DFT results

We ran r2SCAN+rVV10 on alpha-calcium silicon nitride and found that its calculated E$_{gap}$ is 4.06 eV. When it is measured, the optical gap is 4.5 eV (at an unstated temperature, by diffuse reflectance). When Al$_{30}$In$_6$N$_{36}$ containing the Na–S defect complex is calculated with HSE06 with charge correction, and PBE+U band edges corrected to HSE06, the defect level (VBM = 0) is 1.444 eV. When As-doped GaN is calculated with VASP (HSE06 on PBE+U geometries), the defect level (VBM = 0) is 0.5868 eV, the classical barrier for hole capture is 0.0719 eV and the log10 hole capture coefficient is -6.92 cm³/s. When N1 Nb1 O5 in P2$_1$/m is calculated with r2SCAN+rVV10, the formation energy from the elements is -1.56 eV atom⁻¹.